Simulation summary

crystal & space group & system & functional & volume [Å3/atom] & lab value \\
\hline
ZrHfN$_{2}$ & Pmmn & - & PBEsol & 11.6 & - \\
InSb & - & +1.5% biaxial strain in the (111) plane & PBEsol & 35.3 & unstrained InSb (F-43m): volume 34.12 Å³/atom (diffraction) \\